Computed values

| Formula | Symmetry | Method | Result | measured |
|---|---|---|---|---|
| Pu2Si3 | Cmcm, #63 | r2SCAN | volume per atom 20.2 Å³ per atom | - |
| BaRhPb | C2/m, #12 | r²SCAN+rVV10 | net magnetic moment μ 0.00 μ_B/atom | - |
| Zr2V2C3 | C2/m | r2SCAN | clean-limit coherence length (r2SCAN) 736 nm; r2SCAN London penetration depth λL in the clean limit 82 nm; λ⟨ω²⟩ (r2SCAN) 615 meV²; logarithmic moment ω_log of the Eliashberg spectral function at the r2SCAN level 26.2 meV | - |
| AgTaWO6(02-21) | R3, #146 | r²SCAN+rVV10 | surface energy per unit area 1.10 J/m^2 | - |
| CaAuGa(101) | Pnma, #62 | r2SCAN | electron work function 2.96 eV | - |
| orthorhombic GeS | Pnma, #62 | rev-vdW-DF2 | enthalpy of formation -0.34 eV atom⁻¹ | formation enthalpy = -69 kJ/mol (298 K) |
| CuCoS4(100) | P2_1/c, #14 | r2SCAN | surface energy per unit area 0.33 J/m^2 | - |
| MgAlBO4 | Pnma, #62 | r²SCAN+rVV10 | shear modulus 124 GPa; modulus of elasticity 304 GPa | - |
| ThOTe | P4/nmm, #129 | HSE06+D3 | volume per atom 20.6 Å³ per atom | volume = 21.47 Å³/atom (diffraction) |
| CsNa2P | Pmmn | HSE06 | calculated direct gap Eg^dir 1.01 eV; calculated band gap with SOC 0.93 eV; density 2.73 g/cm³; E_compound − E_competing phases 14 meV/atom | - |
| GeSiTe3 | P2_1/c, #14 | r²SCAN+D4 | shear modulus 10 GPa; modulus of elasticity 24 GPa | - |
| KEuIrH6 | F-43m | r2SCAN | enthalpy of formation -0.62 eV atom⁻¹ | - |